Computed values

Within r2SCAN, rhombohedral LaPtNiSn (space group R3m, #160) is found to have a volume of 21.6 Å³ per atom.

Within PBEsol, CaAg2S2 (space group P-3m1) is found to have a volume of 19.8 Å³ per atom.

Within PBEsol, orthorhombic CsRbS2 (space group Imm2, #44) is found to have a volume of 38.7 Å³ per atom.

Within rVV10, rhombohedral Cu2SnCl6 (space group R3, #146) (-1.5% biaxial strain in the (0001) plane) is found to have a volume of 23.1 Å³ per atom.

Within HSE06, Fe2GaV (space group Fm-3m) is found to have a volume of 11.2 Å³ per atom.

Within PBEsol, tetragonal HfTiO4 (space group I41md, #109) (+3.6% uniaxial strain along [001]) is found to have a volume of 11.5 Å³ per atom.

Experiment gives TiIr (P4/mmm) a volume of 14.74 Å³/atom (diffraction). Within MACE-MPA-0 (machine-learned potential), orthorhombic TiIr (space group Pmma, #51) is found to have a volume of 15.1 Å³ per atom.

When unstrained PbTe (Fm-3m) is measured, the volume is 33.60 Å³/atom (diffraction). Within LDA, rock-salt PbTe (space group Fm-3m, #225) (+2.25% uniaxial strain along [110]) is found to have a volume of 33.0 Å³ per atom.

hexagonal LiZnAs (space group P63/mmc, #194) was studied in r2SCAN, where its volume equals 18.2 Å³ per atom.

SrPtZn (space group P-6m2) was studied in WC, where its volume equals 22.9 Å³ per atom.

trigonal BaMg2PAs (space group P3m1, #156) was studied in HSE06, where its volume equals 25.9 Å³ per atom.

Within Stillinger-Weber (force field), tetragonal Cd2SSe (space group I-42d, #122) is found to have a volume of 26.2 Å³ per atom.

hexagonal MoNiGa (space group P-62m, #189) was studied in r2SCAN, where its volume equals 13.3 Å³ per atom.

tetragonal SrScGa (space group P4/nmm, #129) was studied in GAM (remark: doubtful: it relaxed to a cell whose proportions differ from the given one's by over 8%), where its volume equals 29.7 Å³ per atom.

Within rVV10, hexagonal TaWS4 (space group P-6m2, #187) is found to have a volume of 19.2 Å³ per atom.

tetragonal Sc6AlSn (space group P4/mmm, #123) was studied in r2SCAN, where its volume equals 22.3 Å³ per atom.

Within PET-OMAD-S (machine-learned potential), tetragonal BaCaW2O8 (space group I-4, #82) is found to have a volume of 14.7 Å³ per atom.

Within MACE-MPA-0 (machine-learned potential), TiW3 (space group P4/mmm) is found to have a volume of 16.0 Å³ per atom.

Within PBEsol, monoclinic Sc4TiO8 (space group C2/m, #12) (-0.75% biaxial strain in the (010) plane) is found to have a volume of 11.9 Å³ per atom.

Experiment gives Mg3BN3 (P63/mmc) at ambient pressure a volume of 12.46 Å³/atom (diffraction). hexagonal Mg3BN3 (space group P63/m, #176) (at 3 GPa) was studied in r2SCAN+D3(BJ), where its volume equals 9.7 Å³ per atom.

monoclinic Cs2Al2As2S (space group C2/m, #12) was studied in PET-OMat-S (machine-learned potential), where its volume equals 30.6 Å³ per atom.

Within r2SCAN+rVV10, orthorhombic CuZn2Al (space group Pmmn, #59) is found to have a volume of 13.4 Å³ per atom.

Within r2SCAN+SOC, orthorhombic TaNb2Ge6 (space group C222, #21) is found to have a volume of 16.1 Å³ per atom.

Within PET-MAD-S 1.6 (machine-learned potential), trigonal GaB2P3 (space group P3m1, #156) (-0.8% biaxial strain in the (0001) plane) is found to have a volume of 14.1 Å³ per atom.